{"formula": "cubic Ba2ZrSnO6", "sg": "Fm-3m, No. 225", "xc": "HISS", "calculated minimum direct band gap [eV]": 6.923, "lab value": "BaZr0.5Sn0.5O3 (alloy, Pm-3m): band gap 4.2 eV (UV-vis diffuse reflectance at room temperature)"}
{"formula": "tetragonal Zn4O3S", "sg": "I-42m, No. 121", "xc": "HSE06 hybrid DFT", "calculated minimum direct band gap [eV]": 2.349}